Ag$_{2}$LaLi (space group P4/mmm), +1.6% uniaxial strain along [110] by GGA-PBEsol -> lattice constant a 5.214 Å, c-axis length 3.292 Å, crystallographic density D$_{x}$ 6.712 g/cm3, average nearest-neighbor distance 3.083 Å, smallest first-neighbour distance of lanthanum 3.083 Å, distance from La to its farthest first-shell neighbor 3.731 Å
ZnTe (space group P6$_{3}$mc) by GGA-PBE -> electron band mass 0.08 m_e [observed: ZnTe (phase not stated): electron mass = 0.122 m_e (3.5 K, cyclotron resonance)]
B2 LaMg (space group Pm$\bar{3}$m) by WC -> atomic volume 29.9 Å³ per atom [observed: volume = 31.29 Å³/atom (diffraction)]
Co$_{8}$GeSi$_{7}$ (space group Cm) by MACE-MPA-0 (machine-learned potential) -> minimum optical phonon frequency ω$_{min}$ at the Γ point (imaginary modes negative) 59.42 1/cm
AlTaO4 (space group I-4m2) by MACE-MPA-0 (machine-learned potential) -> atomic volume 11.8 Å³ per atom [observed: AlTaO4 (C2/m): volume = 11.73 Å³/atom (diffraction)]
Ni3Pd (space group P63/mmc) by GGA-PBE -> atomic volume 12.1 Å³ per atom
GaAlSb$_{2}$ (space group P3m1) by LDA (remark: doubtful: the gap is so narrow that the bands may be inverted) -> direction-averaged hole mass m$_{h}$ (harmonic mean) 0.090 m_e
Ba3SrTa2O9 (space group P-3m1), -4.5% biaxial strain in the (0001) plane, other dimensions held by HSE06@PBE -> calculated minimum vertical band gap 5.192 eV
TiZrO$_{4}$ (space group Pmma), -4.5% biaxial strain in the (001) plane by AM05 -> calculated energy band gap 2.49 eV [observed: unstrained TiZrO4 (alloy, Pbcn): band gap = 3.65 eV (diffuse reflectance at room temperature)]
CuPdCo (space group P3m1) by GGA-PBE -> total magnetic moment per atom 0.66 μB/atom
HfMg$_{2}$GeO$_{6}$ (space group R3) by r²SCAN -> atomic volume 10.4 Å³ per atom
LuLa$_{3}$O$_{6}$ (space group R$\bar{3}$) by SevenNet-0 (machine-learned potential) -> bulk modulus 118 GPa
NiFe (space group R-3m) by LDA -> total magnetic moment per atom 1.33 μB/atom [observed: Fe0.5Ni0.5 (alloy, Fm-3m): saturation moment per atom = 1.69 μB (experimental value quoted from Swartzendruber et al.)]
ZrNbSrBaO$_{6}$ (space group Pmmm) by GGA-PBEsol -> density of states within about 0.2 eV of the Fermi energy 0.239 states/eV per atom
ZnCd$_{3}$SeTe$_{3}$ (space group R3m) by Stillinger-Weber (force field) -> C$_{44}$ 21.11 GPa, Poisson's ratio ν$_{H}$ in the Hill approximation 0.296, polycrystalline P-wave velocity 3.713 km/s, shear sound speed (polycrystalline) 2.000 km/s, Θ$_{D}$ (elastic) 211.8 K
ZnMg$_{5}$O$_{6}$ (space group P$\bar{3}$m1) by HSE03 -> calculated energy band gap 5.05 eV